HSE06 gives CsLaS2 (R-3m) a calculated band gap of 3.3 eV.

HSE06 gives trigonal BaAlAs<sub>2</sub>O<sub>8</sub> (No. 164) (on the lattice of BaAlP2O8) a calculated band gap of 0.0 eV.

HSE06 gives Al4P3Sb (Amm2) (+1% uniaxial strain along [100]) a calculated band gap of 1.1 eV.

As measured, unstrained V3Au (A15, Pm-3n) has a band gap of 0 eV (a metal, no gap). mBEEF predicts that A15 V<sub>3</sub>Au (+1.6% biaxial strain in the (110) plane) has a calculated band gap of 0.0 eV.

HSE06 gives trigonal CaNi<sub>2</sub>AgZn<sub>2</sub> (No. 164) (on the lattice of CaAu2AgZn2) a calculated band gap of 0.0 eV.

PBE0@PBE predicts that LiSrAs (P-6m2) has a calculated band gap of 1.9 eV.

HSE06 gives orthorhombic Ta<sub>3</sub>P<sub>5</sub> (No. 63) (+1.5% biaxial strain in the (010) plane) a calculated band gap of 0.0 eV.

PBEsol predicts that Sr6SiGeO2 (Imm2) (at 2 GPa) has a calculated band gap of 0.0 eV.

In experiments on TaReSi (Ima2), the band gap is 0 eV (a metal, no gap). LDA gives hexagonal TaReSi (No. 189) a calculated band gap of 0.0 eV.

LAK gives monoclinic NaCrTiS<sub>4</sub> (No. 8) a calculated band gap of 0.8 eV.

HSE12s predicts that cubic NbNiSn (No. 216) (at 3 GPa) has a calculated band gap of 0.0 eV.

PBEsol gives HfTaB4 (P6/mmm) (on the lattice of HfZrB4) a calculated band gap of 0.0 eV.

In the lab, SrGa2O4 (phase not stated) shows an optical gap of 4.7 eV (optical absorption). DD-RSH-CAM gives SrGa2O4 (C2) a calculated band gap of 6.7 eV.

When unstrained PtGe2 (Pnnm) is measured, the band gap is 0 eV (metallic, no gap). HISS predicts that orthorhombic PtGe<sub>2</sub> (No. 58) (+1% biaxial strain in the (001) plane) has a calculated band gap of 0.0 eV.

HSE06 predicts that orthorhombic Hg<sub>2</sub>Mg<sub>2</sub>STe<sub>2</sub>Se (No. 38) (on the lattice of Cd2Mg2STe2Se) has a calculated band gap of 1.2 eV.

In the lab, unstrained SiO2 (hexagonal, P3121) shows a band gap of 8.9 eV (direct). HISS gives orthorhombic SiO<sub>2</sub> (No. 72) (-1.2% biaxial strain in the (010) plane) a calculated band gap of 8.8 eV.

vdW-DF2 gives tetragonal LaAuZn<sub>3</sub> (No. 107) a calculated band gap of 0.0 eV.

HSE06 predicts that Ti3MoC2As2 (P3m1) has a calculated band gap of 0.0 eV.

As measured, unstrained TaPt (phase not stated) has a band gap of 0 eV (a metal, no gap). BEEF-vdW predicts that orthorhombic TaPt (No. 63) (+3% biaxial strain in the (010) plane, other dimensions held) has a calculated band gap of 0.0 eV.

HSE06 predicts that Sr2ZnBi2 (Cmc21) has a calculated band gap of 0.4 eV.

DD-RSH-CAM+SOC predicts that triclinic LaSeO<sub>3</sub>F (No. 2) has a calculated band gap of 7.9 eV.

As measured, GaP0.75As0.25 (alloy, F-43m) has a band gap of 2.12 eV (300 K, indirect, single-crystal epitaxial film, optical measurement). r2SCAN50 predicts that cubic ordered GaP<sub>0.75</sub>As<sub>0.25</sub> (No. 215) (on the lattice of Ga4P3Sb) has a calculated band gap of 4.0 eV.

HSE06 predicts that tetragonal Cs<sub>2</sub>Rb<sub>2</sub>OBr<sub>2</sub> (No. 139) has a calculated band gap of 2.1 eV.

HSE06 gives CaCdSe2 (P4/mmm) (remark: doubtful) a calculated band gap of 0.4 eV.

HSE06 gives Ag3NbS2TeSe (Cm) (+2% biaxial strain in the (001) plane, other dimensions held) a calculated band gap of 2.1 eV.

revPBE0+SOC predicts that rhombohedral ordered GaP<sub>0.5</sub>Sb<sub>0.5</sub> (No. 160) (+2.4% biaxial strain in the (0001) plane) has a calculated band gap of 0.6 eV.

HSE06 gives tetragonal ScZn<sub>2</sub>Ge (No. 123) a calculated band gap of 0.0 eV.

HSE06 gives trigonal SrMn<sub>2</sub>Sb<sub>2</sub> (No. 164) (-2% biaxial strain in the (0001) plane) (remark: not the ground state; doubtful: it relaxed to a cell whose proportions differ from the given one's by over 8%) a calculated band gap of 0.0 eV.

HSE06 predicts that hexagonal Mg<sub>3</sub>Y<sub>3</sub>PtSi<sub>2</sub> (No. 189) has a calculated band gap of 0.0 eV.

PBEsol predicts that Al3Ga2N4P (Imm2) has a calculated band gap of 0.0 eV.

DSH predicts that rhombohedral ZnSnBr<sub>6</sub> (No. 148) has a calculated band gap of 2.4 eV.

vdW-DF2 gives Ga2B2As3Sb (R3m) (on the lattice of Ga2B2P3Sb) a calculated band gap of 0.0 eV.